| Crystal | Space group | Functional | Remark | Maximum zone-center phonon frequency (no LO-TO splitting) [cm^-1] | expt. |
|---|---|---|---|---|---|
| SrScAsH2 | Cmcm | r²SCAN | without LO-TO splitting | 1221 | - |
| SnCa3Si2O9 | P2_1/c, No. 14 | r²SCAN | without LO-TO splitting | 1050 | - |
| anosovite-type tantalum(V) nitride | - | r²SCAN | without LO-TO splitting | 897 | Ta3N5 (orthorhombic Ta3N5, Cmcm): highest zone-centre phonon = 910 cm⁻¹ (film, 300 K, Raman spectroscopy) |
| chalcopyrite zinc silicon arsenide | I-42d, No. 122 | r²SCAN | without LO-TO splitting | 396 | - |
| MnTlF4 | C2/c, No. 15 | r2SCAN+U | without LO-TO splitting | 589 | - |
| InSbSe | Pm, No. 6 | r2SCAN+rVV10 | without LO-TO splitting | 214 | - |
| Ga2Mn3O8 | C2/m, No. 12 | r2SCAN+U | without LO-TO splitting | 766 | - |
| tetragonal indium monotelluride | I4/mcm, No. 140 | r2SCAN+rVV10 | has imaginary modes; without LO-TO splitting | 189 | - |
| ThBa2S6 | P4_2/nmc, No. 137 | r2SCAN+rVV10 | without LO-TO splitting | 500 | - |
| AgLaSrSe3 | Cmcm, No. 63 | r2SCAN+rVV10 | has imaginary modes; without LO-TO splitting | 178 | - |
| Ga5MgO8 | F-43m, No. 216 | r²SCAN | has imaginary modes; without LO-TO splitting | 668 | - |
| AgSbTeO6 | P-31c, No. 163 | r²SCAN | without LO-TO splitting | 672 | - |
| Al4CdAs4S | R3m, No. 160 | r²SCAN | without LO-TO splitting | 457 | - |
| strontium metavanadate | C222, No. 21 | r²SCAN | without LO-TO splitting | 1001 | - |
| Cu3Mn | Pm-3m, No. 221 | r²SCAN | without LO-TO splitting | 252 | - |
| HgAgPS4 | Pc, No. 7 | r²SCAN | without LO-TO splitting | 539 | - |